- AlIn3Sb4 (Cm): DFT (r2SCAN) volume 33.7 Å³/atom
- rock salt sodium bromide, (001)-plane biaxial strain: +1.2%: DFT (PBE) volume 27.8 Å³/atom; vs experiment: unstrained NaBr (Fm-3m): volume = 26.65 Å³/atom (305 K, diffraction)
- rhombohedral KLaO2 (R-3m, no. 166), (10-10)-plane biaxial strain: +2.4%: DFT (PBE) volume 19.7 Å³/atom; vs experiment: unstrained KLaO2 (R-3m): volume = 18.49 Å³/atom (diffraction)
- triclinic In4P3Cl3 (P-1, no. 2), (001)-plane biaxial strain: +1%: optB88-vdW volume 26.1 Å³/atom